NiTiO3 (space group Pnma) by PET-OMat-S (machine-learned potential) (remark: without LO-TO splitting) => highest Γ-point phonon frequency 735 1/cm; vs experiment: NiTiO3 (R-3): highest zone-centre phonon = 705 cm⁻¹ (powder, Raman spectroscopy)
Ag₂CdSnSe₂Te₂ (space group C2, no. 5) by PET-OMat-S (machine-learned potential) (remark: without LO-TO splitting) => highest Γ-point phonon frequency 200 1/cm
SrRh2SiGe (space group I4mm) by GGA-PBEsol (remark: without LO-TO splitting) => highest Γ-point phonon frequency 355 1/cm
TaAg₂Al₂Ge (space group I4/mmm, no. 139) by PET-OMat-S (machine-learned potential) (remark: without LO-TO splitting) => highest Γ-point phonon frequency 268 1/cm